DFT results

| Formula | Symmetry | Case | Theory | Remark | Result | measured |
|---|---|---|---|---|---|---|
| tetragonal AgIn3 | P4/mmm | - | DFT (r2SCAN) | doubtful | electronic density of states near the Fermi level (within about 0.2 eV) 0.333 states/eV per atom | - |
| monoclinic Ga7AlN3As5 | Cm | - | MACE-MPA-0 (machine-learned potential) | - | bulk modulus B 70 GPa | - |
| rutile MgF2 | - | - | DFT-PBE | without LO-TO splitting | maximum zone-center phonon frequency (no LO-TO splitting) 488 cm-1 | highest zone-centre phonon = 515 cm⁻¹ (polarized Raman scattering at room temperature) |
| orthorhombic ordered Ba0.5Sr0.5ZrO3 | Amm2 | -1.5% (010) biaxial strain | DFT-PBE | - | half-trace of the in-plane stress tensor (compression negative) -4.598 GPa | - |
| GaAlN2 | P3m1 | - | DFT-PBE | without LO-TO splitting | maximum zone-center phonon frequency (no LO-TO splitting) 684 cm-1 | - |
| CaCdCl4 | - | sheet, -3% uniaxial strain in its plane, at right angles to a shortest lattice vector | hybrid DFT (HSE06) | - | theoretical Eg 5.53 eV | - |
| cubic MnCo3 | Pm-3m | - | DFT-PBE | - | net magnetic moment μ 0.00 μ_B/atom | Co0.75Mn0.25 (alloy, Fm-3m): saturation moment per atom = 0.5 μB (magnetisation) |
| monoclinic NbW2Mo | P2/m | +1% (001) biaxial strain | DFT-PBE | - | mean atomic volume 16.7 Å³/atom | - |
| CdHfO3 | R3c | - | DFT-PBEsol | doubtful | heat of formation -2.53 eV atom⁻¹ | - |
| Fe2PtPd | Pmmm | - | DFT-PBE | - | calculated density 12.32 g/cm3; average nearest-neighbour interatomic distance 2.687 Å; a 2.717 Å; lattice parameter b 3.764 Å; c 5.445 Å; average distance from the Fe site to its 12 nearest neighbors 2.700 Å | - |
| rhombohedral RbO3Cl | R3m | keeping the RbO3Br lattice | DFT-PBE | - | low-frequency dielectric constant 7.3 | - |
| cubic Mo3Ag | Pm-3m | - | DFT-PBE | - | heat of formation 0.44 eV atom⁻¹ | - |
| orthorhombic TaMo | Cmmm | +1.5% (100) biaxial strain | DFT-PBE | - | a 3.198 Å; lattice parameter b 4.731 Å; c 4.549 Å; calculated density 13.36 g/cm3; average nearest-neighbour interatomic distance 2.780 Å; minimum first-shell distance around Mo 2.780 Å | - |
| In2SeS | Pmn21 | -1.6% biaxial strain in the (001) plane | PBE+D3 | - | electron effective mass 0.27 m_0 | - |
| WC-type MoP | - | - | SevenNet-0 (machine-learned potential) | - | bulk modulus B 234 GPa | bulk modulus = 213 GPa (WC-type hexagonal, powder, 300 K, high-pressure synchrotron XRD) |
| monoclinic Zr2N2O | Pm | - | DFT-PBEsol | - | mean atomic volume 11.1 Å³/atom | - |
| orthorhombic GdTeF | Pnma | - | PBE+U | - | net magnetic moment μ 0.00 μ_B/atom | - |
| tetragonal NaLaTi2O6 | I-42m | -1.5% [001] uniaxial strain | DFT-PBEsol | - | mean atomic volume 11.3 Å³/atom | - |
| rhombohedral MnZrO3 | R3c | -1% (0001) biaxial strain | DFT (r2SCAN) | - | theoretical minimum vertical band gap 2.860 eV | - |
| In4TeSeS2 | - | sheet | optB86b-vdW | - | theoretical minimum vertical band gap 1.327 eV | - |
| orthorhombic ordered Ge0.25Si0.75O2 | Fmm2 | at 3 gigapascals | DFT-PBEsol | - | theoretical Eg 4.92 eV | - |
| trigonal Nb3CN2 | P-3m1 | +2.4% (0001) biaxial strain, out-of-plane dimension fixed | DFT-PBE | - | theoretical Eg 0.00 eV | - |
| Ru3Pt | Pmm2 | - | DFT (LDA) | - | electronic density of states near the Fermi level (within about 0.2 eV) 1.065 states/eV per atom; mean Fermi velocity ⟨vF⟩ 3.902 10⁵ m/s | - |
| orthorhombic HfWTi2O8 | Pmm2 | -0.75% (001) biaxial strain | PET-MAD-S 1.6 (machine-learned potential) | doubtful: it relaxed to a cell whose proportions differ from the given one's by over 8% | E_strain 1.860 meV/atom; half-trace of the in-plane stress tensor (compression negative) -0.778 GPa | - |